PbAuI7 [C2/c] by DFT (PBE) => net magnetic moment μ 0.00 μB/atom
tetragonal F$_6$MoW [P4/mmm, no. 123] by r2SCAN+U => formation energy per atom -2.61 eV atom⁻¹
Ta2VC2 [R-3m] by r2SCAN meta-GGA => formation energy per atom -0.62 eV atom⁻¹
tetragonal CoF$_6$Fe [P4$_2$nm, no. 102] by r2SCAN+U => formation energy per atom -2.34 eV atom⁻¹
Rb2Co2O5 [R-3m] by r2SCAN+U => volume 17.1 Å3/atom
rhombohedral B$_2$Be$_9$C$_4$ [R3m, no. 160] by r2SCAN+rVV10 => formation energy per atom -0.22 eV atom⁻¹
rhombohedral manganese selenite [R$\bar{3}$, no. 148] by r2SCAN+U => volume 14.5 Å3/atom [measured: MnSeO3 (P21/c): volume = 14.76 Å³/atom (293 K, diffraction)]
monoclinic CuNaNi$_2$O$_6$ [C2/m, no. 12], nonmagnetic calculation by r2SCAN meta-GGA => theoretical density 4.47 g/cm^3, E$_{coh}$ 4.07 eV atom⁻¹, density of states at the Fermi level 0.748 per eV per atom
La3Fe2Ti2O12 [R3] by r2SCAN meta-GGA => calculated direct gap E$_g$^dir 0.99 eV
rhombohedral Bi$_2$Pb$_3$Te$_6$ [R$\bar{3}$m, no. 166] by HSE06 hybrid DFT => calculated direct gap E$_g$^dir 0.90 eV
rhombohedral CuF$_5$K$_4$ [R$\bar{3}$m, no. 166] by r2SCAN+rVV10 => theoretical density 2.78 g/cm^3, E$_{compound}$ − E$_{competing}$ phases 81 meV per atom, E$_{coh}$ 3.83 eV atom⁻¹
rhombohedral Cs$_5$GdO$_4$ [R3, no. 146] by DFT (PBE) => formation energy per atom -1.56 eV atom⁻¹
tetragonal CaGe$_2$Pd$_2$ [I4/mmm, no. 139] by r2SCAN meta-GGA => bulk modulus K 97 GPa
orthorhombic NaO$_3$Ru [Pnna, no. 52] by r2SCAN meta-GGA => maximum on-site magnetic moment 1.25 μ_B, saturation magnetic polarisation J$_s$ 0.00 T, energetic preference for ferromagnetism over the lowest-lying alternative ordering -265.1 meV per magnetic atom
cubic lithium hexafluorophosphate [Fm$\bar{3}$m, no. 225] by r2SCAN0 => calculated direct gap E$_g$^dir 12.00 eV, theoretical density 2.70 g/cm^3, E$_{compound}$ − E$_{competing}$ phases 9 meV per atom [measured: LiPF6 (R-3): density = 2.84 g/cm³]
rhombohedral BaO$_6$Ra$_2$W [R$\bar{3}$, no. 148] by HSE06 hybrid DFT => calculated bandgap energy 4.21 eV
trigonal AlSe$_3$Si [P$\bar{3}$1m, no. 162] by r2SCAN+rVV10 => volume 22.8 Å3/atom
Rh3B [Cmcm] by r2SCAN meta-GGA => net magnetic moment μ 0.31 μB/atom
monoclinic Ac$_2$S$_4$SeTi [P2$_1$, no. 4] by HSE06 hybrid DFT => calculated direct gap E$_g$^dir 0.88 eV
rhombohedral Hg$_{15}$Mn$_2$S$_3$ [R$\bar{3}$m, no. 166] by the learned potential PET-OMATPES, at its own relaxed structure and not DFT's => mean atomic volume of the MLFF-optimized structure 26.35 Å3/atom, formation energy from a machine learning potential at its own optimized geometries -0.222 eV atom⁻¹, energy relative to competing phases from a machine-learning potential at its own optimized geometries 14 meV per atom
monoclinic GeLu$_2$MgO$_6$ [P2$_1$/c, no. 14] by DFT (PBE) => theoretical density 8.19 g/cm^3, E$_{compound}$ − E$_{competing}$ phases 35 meV per atom, E$_{coh}$ 6.03 eV atom⁻¹
KCN [Pmmn] by r2SCAN meta-GGA => calculated direct gap E$_g$^dir 5.92 eV
tetragonal EuGa$_2$H$_8$ [I$\bar{4}$, no. 82] by r2SCAN+U, with Eu²⁺ and U = 5 eV => position of the lowest unoccupied 4f level (r2SCAN+U) 11.2 eV, top of the occupied 4f states (r2SCAN+U) 0.8 eV
LiLuO2 [Pnma] by r2SCAN meta-GGA => volume 11.7 Å3/atom